Simulation summary

Crystal & Space group & Case & Method & Remark & Result & lab value \\
\hline
Al$_{5}$As$_{2}$N$_{2}$P & R3m & R3m site ordering, fraction of unlike pairs = 10% & DFT-r2SCAN & - & theoretical density 3.365 g cm⁻³; mean nearest-neighbor separation 2.123 angstrom; lattice constant a 3.615 angstrom; unit cell dimension c 89.92 angstrom & - \\
HSeY & P$\bar{6}$m2 & - & DFT-HSE06 & - & theoretical density 5.683 g cm⁻³; mean nearest-neighbor separation 2.454 angstrom; lattice constant a 3.825 angstrom; unit cell dimension c 3.895 angstrom; mean Y-site bond distance (CN = 3) 2.208 angstrom & a = 3.833 Å \\
Sc-Zr-V-Bi compound Sc$_{3}$Zr$_{3}$VBi$_{2}$ & P$\bar{6}$2m & - & DFT-r2SCAN & - & theoretical density 7.090 g cm⁻³; mean nearest-neighbor separation 2.872 angstrom; lattice constant a 7.717 angstrom; unit cell dimension c 3.984 angstrom; mean Sc-site bond distance (CN = 2) 2.695 angstrom & - \\
sodium silver gallium chloride NaAg$_{2}$GaCl$_{6}$ & R3 & - & DFT-PBEsol & - & theoretical density 3.885 g cm⁻³; mean nearest-neighbor separation 2.459 angstrom; lattice constant a 6.631 angstrom; unit cell dimension c 17.55 angstrom; mean Ga-site bond distance (CN = 6) 2.385 angstrom & - \\
BaBiNaO$_{6}$Ti & F$\bar{4}$3m & -0.5% biaxial strain parallel to (001) & DFT-HSE06 & - & theoretical density 6.549 g cm⁻³; mean nearest-neighbor separation 2.140 angstrom; shortest Ba–neighbor distance in the first coordination shell 2.837 angstrom; longest Ba–neighbour distance in the first coordination sphere 2.848 angstrom; strain component in the direction normal to (001) 0.292 % & - \\
As$_{2}$GeMg$_{2}$P$_{2}$Si & P1 & P1 site ordering, fraction of unlike pairs = 58% & DFT-HSE06 & - & theoretical density 3.317 g cm⁻³; mean nearest-neighbor separation 2.360 angstrom; lattice constant a 6.705 angstrom; unit-cell edge length b 6.751 angstrom; unit cell dimension c 8.245 angstrom & - \\
RuPt3Ni4Ge4 & P3m1 & - & DFT-PBEsol & - & theoretical density 12.42 g cm⁻³; mean nearest-neighbor separation 2.452 angstrom; lattice constant a 4.115 angstrom; unit cell dimension c 11.05 angstrom; first-shell ⟨d⟩ at the Pt site 2.744 angstrom & - \\
Sc-Cr-Ir compound ScCrIr$_{6}$ & P4/mmm & - & DFT-PBEsol & - & theoretical density 18.38 g cm⁻³; mean nearest-neighbor separation 2.651 angstrom; lattice constant a 5.444 angstrom; unit cell dimension c 3.811 angstrom; mean Sc-site bond distance (CN = 12) 2.753 angstrom & - \\
calcium copper antimonide CaCuSb$_{2}$ & P4/nmm & - & DFT-r2SCAN & - & theoretical density 5.985 g cm⁻³; mean nearest-neighbor separation 2.892 angstrom; lattice constant a 4.360 angstrom; unit cell dimension c 10.13 angstrom; mean Cu-site bond distance (CN = 4) 2.618 angstrom & - \\
GeSe$_{2}$ & P6$_{3}$/mmc & - & r2SCAN+rVV10 & - & theoretical density 5.926 g cm⁻³; mean nearest-neighbor separation 2.673 angstrom; lattice constant a 3.664 angstrom; unit cell dimension c 11.11 angstrom; shortest interatomic distance involving Ge 2.673 angstrom & GeSe2 (amorphous): density 4.16 g/cm³ (293 K) \\
As$_{2}$ClFH$_{8}$ & F$\bar{4}$3m & - & DFT-HSE06 & - & theoretical density 2.463 g cm⁻³; mean nearest-neighbor separation 1.605 angstrom; lattice constant a 8.304 angstrom; mean As-site bond distance (CN = 4) 1.509 angstrom & - \\
Rh-Ir-Pt-Al compound Rh$_{4}$IrPtAl$_{6}$ & P4/mmm & - & DFT-PBEsol & - & theoretical density 9.929 g cm⁻³; mean nearest-neighbor separation 2.580 angstrom; lattice constant a 2.949 angstrom; unit cell dimension c 18.48 angstrom; mean Ir-site bond distance (CN = 8) 2.588 angstrom & - \\
Sc2In & I4/mmm & - & DFT-r2SCAN & - & theoretical density 4.848 g cm⁻³; mean nearest-neighbor separation 3.124 angstrom; lattice constant a 3.278 angstrom; unit cell dimension c 13.05 angstrom; mean In-site bond distance (CN = 8) 3.124 angstrom & - \\
SiSn & P3m1 & - & DFT-HSE06 & - & theoretical density 4.497 g cm⁻³; mean nearest-neighbor separation 2.600 angstrom; lattice constant a 4.243 angstrom; unit cell dimension c 17.38 angstrom; mean Sn-site bond distance (CN = 4) 2.601 angstrom & - \\
Mg-Sc-Al compound Mg$_{2}$ScAl & I4/mmm & - & DFT-r2SCAN & - & theoretical density 2.410 g cm⁻³; mean nearest-neighbor separation 2.981 angstrom; lattice constant a 4.477 angstrom; unit cell dimension c 16.57 angstrom; mean Al-site bond distance (CN = 8) 2.922 angstrom & - \\
Ba-Sr-Ag-In compound Ba$_{2}$SrAg$_{3}$In$_{9}$ & Fmm2 & - & DFT-r2SCAN & - & theoretical density 6.862 g cm⁻³; mean nearest-neighbor separation 2.954 angstrom; lattice constant a 6.740 angstrom; unit-cell edge length b 20.16 angstrom; unit cell dimension c 12.25 angstrom; mean Ag-site bond distance (CN = 5) 2.820 angstrom & - \\
Ni-Au compound Ni$_{4}$Au$_{3}$ & I4/mmm & - & DFT-PBEsol & - & theoretical density 14.77 g cm⁻³; mean nearest-neighbor separation 2.502 angstrom; lattice constant a 2.767 angstrom; unit cell dimension c 24.26 angstrom; mean Au-site bond distance (CN = 12) 2.758 angstrom & - \\
Mg2HgS2Te & Imm2 & - & DFT-PBEsol & - & theoretical density 4.634 g cm⁻³; mean nearest-neighbor separation 2.523 angstrom; lattice constant a 4.255 angstrom; unit-cell edge length b 12.62 angstrom; unit cell dimension c 5.885 angstrom; mean Mg-site bond distance (CN = 4) 2.544 angstrom & - \\
Cr4ZnGa & P4/nmm & - & DFT-r2SCAN & not the ground state; doubtful: the cells may be in different spin or electronic states, so their differences needn't come from the stated change & theoretical density 7.378 g cm⁻³; mean nearest-neighbor separation 2.497 angstrom; lattice constant a 3.001 angstrom; unit cell dimension c 17.14 angstrom; mean Zn-site bond distance (CN = 14) 2.754 angstrom & - \\
B$_{2}$BaBe$_{2}$F$_{2}$NiO$_{6}$ & P$\bar{3}$ & - & DFT-HSE06 & - & theoretical density 4.373 g cm⁻³; mean nearest-neighbor separation 1.592 angstrom; lattice constant a 4.574 angstrom; unit cell dimension c 7.746 angstrom; mean Ni-site bond distance (CN = 6) 2.098 angstrom & - \\
nickel iridium selenide NiIr$_{2}$Se$_{4}$ & C2/m & - & DFT-r2SCAN & - & theoretical density 9.860 g cm⁻³; mean nearest-neighbor separation 2.490 angstrom; lattice constant a 12.33 angstrom; unit-cell edge length b 3.736 angstrom; unit cell dimension c 6.440 angstrom; cell angle beta (conventional cell) 120.5 deg & - \\
ZrPtAu7 & Imm2 & - & DFT-r2SCAN & - & theoretical density 17.34 g cm⁻³; mean nearest-neighbor separation 2.809 angstrom; lattice constant a 4.187 angstrom; unit-cell edge length b 8.647 angstrom; mean Zr-site bond distance (CN = 12) 2.906 angstrom & - \\
barium calcium ruthenium oxide Ba$_{2}$CaRu$_{3}$O$_{9}$ & R$\bar{3}$m & - & DFT-r2SCAN & - & theoretical density 6.370 g cm⁻³; mean nearest-neighbor separation 2.147 angstrom; lattice constant a 5.659 angstrom; unit cell dimension c 21.49 angstrom; mean Ca-site bond distance (CN = 12) 2.845 angstrom & - \\
L12 Cu$_{3}$Pt & - & [110] axis strained uniaxially by -1.5% & DFT-r2SCAN & - & theoretical density 12.86 g cm⁻³; mean nearest-neighbor separation 2.566 angstrom; shortest Cu–neighbor distance in the first coordination shell 2.566 angstrom; longest Cu–neighbour distance in the first coordination sphere 2.610 angstrom; strain averaged over the two transverse directions 0.526 % & - \\
Rb2GeCl4 & C2/m & - & DFT-r2SCAN & - & theoretical density 3.114 g cm⁻³; mean nearest-neighbor separation 2.859 angstrom; lattice constant a 12.83 angstrom; unit-cell edge length b 4.129 angstrom; unit cell dimension c 8.597 angstrom; cell angle beta (conventional cell) 115.6 deg & - \\
HfPtS$_{2}$Se$_{2}$ & Cm & - & rVV10 & - & theoretical density 7.294 g cm⁻³; mean nearest-neighbor separation 2.502 angstrom; lattice constant a 12.92 angstrom; unit-cell edge length b 3.703 angstrom; unit cell dimension c 6.147 angstrom; cell angle beta (conventional cell) 112.7 deg & - \\
Mo$_{4}$S$_{6}$SeTe & Pm & - & r2SCAN+D3(BJ) & - & theoretical density 5.689 g cm⁻³; mean nearest-neighbor separation 2.440 angstrom; lattice constant a 5.587 angstrom; unit-cell edge length b 3.230 angstrom; unit cell dimension c 12.79 angstrom; cell angle beta (conventional cell) 98.37 deg & - \\
manganese nickel molybdenum oxide Mn$_{2}$NiMoO$_{6}$ & R3 & - & DFT-r2SCAN & doubtful & theoretical density 5.797 g cm⁻³; mean nearest-neighbor separation 1.962 angstrom; lattice constant a 5.046 angstrom; unit cell dimension c 14.05 angstrom; mean Ni-site bond distance (CN = 6) 2.081 angstrom & - \\
Co-Ru-Cu compound CoRuCu$_{10}$ & Pm & - & DFT-PBEsol & - & theoretical density 9.593 g cm⁻³; mean nearest-neighbor separation 2.463 angstrom & - \\
cadmium mercury zinc telluride Cd$_{3}$Hg$_{2}$ZnTe$_{6}$ & P3m1 & - & DFT-PBEsol & - & theoretical density 6.567 g cm⁻³; mean nearest-neighbor separation 2.763 angstrom; lattice constant a 4.526 angstrom; unit cell dimension c 22.37 angstrom; mean Te-site bond distance (CN = 4) 2.781 angstrom & - \\
Hg-Cu compound Hg$_{5}$Cu$_{3}$ & P4/mmm & - & DFT-r2SCAN & - & theoretical density 13.66 g cm⁻³; mean nearest-neighbor separation 2.782 angstrom; lattice constant a 3.055 angstrom; mean Hg-site bond distance (CN = 12) 3.016 angstrom & - \\
tungsten germanide WGe & P4/nmm & - & DFT-r2SCAN & - & theoretical density 13.98 g cm⁻³; mean nearest-neighbor separation 2.629 angstrom; lattice constant a 3.253 angstrom; unit cell dimension c 5.758 angstrom; mean Ge-site bond distance (CN = 14) 2.888 angstrom & - \\